Formula & Space group & Method & Remark & Result & measured \\
\hline
ordered CsCeSe1.5S0.5 & P3m1, #156 & r2SCAN+rVV10 & - & theoretical min. direct gap 0.90 eV & - \\
PbNa4Ge2S6 & C2, #5 & HSE & - & theoretical min. direct gap 2.80 eV; theoretical Eg^SOC 2.48 eV; theoretical direct band gap with SOC 2.64 eV & PbNa4Ge2S6 (monoclinic): band gap 2.43 eV \\
AcCrO4Cl & C2/m & r²SCAN & - & theoretical min. direct gap 2.32 eV; theoretical Eg^SOC 2.15 eV & - \\
Ca5Al2As6 (calcium aluminum arsenide) & Pbam, #55 & r²SCAN & - & theoretical min. direct gap 0.63 eV & - \\
RbCuMgSe2 (rubidium copper magnesium selenide) & Cmme, #67 & r2SCAN+rVV10 & - & theoretical min. direct gap 2.42 eV & - \\
C9H18ClNO2 & P21, #4 & HSE & - & theoretical min. direct gap 6.67 eV; theoretical Eg^SOC 6.65 eV & - \\
SnF2 (tin fluoride) & P42/mnm, #136 & HSE & - & theoretical min. direct gap 3.75 eV; theoretical Eg^SOC 3.47 eV; theoretical direct band gap with SOC 3.58 eV & - \\
Sr2CoIrO6 & P-1 & HSE & - & theoretical min. direct gap 1.36 eV & - \\
RbTl2ZnCl5 (rubidium thallium zinc chloride) & I4/mcm, #140 & HSE & - & theoretical min. direct gap 4.12 eV; theoretical Eg^SOC 3.86 eV; theoretical direct band gap with SOC 3.86 eV & - \\
K3Pm3ThSe8 & R-3m & HSE & 4f levels left out & theoretical min. direct gap 2.74 eV; theoretical Eg^SOC 2.59 eV; theoretical direct band gap with SOC 2.59 eV & - \\
cubic BaSnO3 & Pm-3m & GW (G₀W₀@r2SCAN) & - & theoretical min. direct gap 3.43 eV; QP renormalization factor Z_VBM 0.77; renormalisation factor Z at the conduction-band minimum 0.84; theoretical Eg^SOC 2.97 eV; theoretical direct band gap with SOC 3.39 eV & smallest direct gap 3.5 eV (single crystal, onset of direct absorption, approximate, ellipsometry), band gap 2.95 eV (cubic perovskite, single crystal, optical transmission) \\
K2NF7 & P-1, #2 & HSE & - & theoretical min. direct gap 4.55 eV & - \\
Zn4MnSe5 (zinc manganese selenide) & Cm, #8 & HSE & - & theoretical min. direct gap 2.53 eV & - \\
Cs2UBr5Cl & I4mm & HSE & - & theoretical min. direct gap 3.12 eV & - \\
BaZnGaF7 (barium zinc gallium fluoride) & P21/c, #14 & HSE & - & theoretical min. direct gap 7.42 eV; theoretical Eg^SOC 7.40 eV & - \\
C28H24N6NiO4S4 & P-1 & HSE & - & theoretical min. direct gap 1.81 eV; theoretical Eg^SOC 1.74 eV & - \\
BaP3 & P21/c & HSE & - & theoretical min. direct gap 2.16 eV; theoretical Eg^SOC 2.05 eV & - \\
HgIn2ZrBr6 & R3 & HSE & - & theoretical min. direct gap 2.56 eV; theoretical Eg^SOC 2.44 eV; theoretical direct band gap with SOC 2.50 eV & - \\
monazite-type CrPbO4 & - & HSE & - & theoretical min. direct gap 2.94 eV; theoretical Eg^SOC 2.76 eV; theoretical direct band gap with SOC 2.85 eV & band gap 2.3 eV (monazite, monoclinic P21/n, optical absorption) \\
Na2CoGa2O6 & C2/m & HSE & - & theoretical min. direct gap 3.11 eV & - \\
C13H14F3NO3 & P21, #4 & HSE & - & theoretical min. direct gap 4.84 eV; theoretical Eg^SOC 4.84 eV & - \\
ordered LiVSe0.5S1.5 & P3m1, #156 & HSE & - & theoretical min. direct gap 1.51 eV & - \\
BiMgAtO6 & P312 & HSE & - & theoretical min. direct gap 1.21 eV; theoretical Eg^SOC 0.94 eV; theoretical direct band gap with SOC 0.99 eV & - \\
NaZn2GaCl6 (sodium zinc gallium chloride) & C2/c, #15 & HSE & - & theoretical min. direct gap 4.32 eV; theoretical Eg^SOC 4.32 eV & - \\
KTeS3 & P-1 & HSE & - & theoretical min. direct gap 2.19 eV; theoretical Eg^SOC 2.09 eV; theoretical direct band gap with SOC 2.16 eV & - \\
Rb3Cd2FeCl9 (rubidium cadmium iron chloride) & C2/m, #12 & HSE & - & theoretical min. direct gap 2.80 eV & - \\
Sr2PbMnO6 & P21/c & HSE & - & theoretical min. direct gap 1.88 eV; theoretical Eg^SOC 1.64 eV & - \\
KInSnCl6 (potassium indium tin chloride) & P312, #149 & HSE & - & theoretical min. direct gap 4.03 eV; theoretical Eg^SOC 3.64 eV; theoretical direct band gap with SOC 4.02 eV & - \\
CsCdNpSe3 (cesium cadmium neptunium selenide) & Cmcm, #63 & HSE & - & theoretical min. direct gap 1.98 eV & - \\
K2LiFeH6 (potassium lithium iron hydride) & P-3m1, #164 & HSE & - & theoretical min. direct gap 3.52 eV & - \\
LaMoN3 & C2/c & HSE & - & theoretical min. direct gap 3.12 eV; theoretical Eg^SOC 3.09 eV & - \\
AgSiF5 & C2/c & HSE & - & theoretical min. direct gap 5.36 eV; theoretical Eg^SOC 5.18 eV; theoretical direct band gap with SOC 5.21 eV & - \\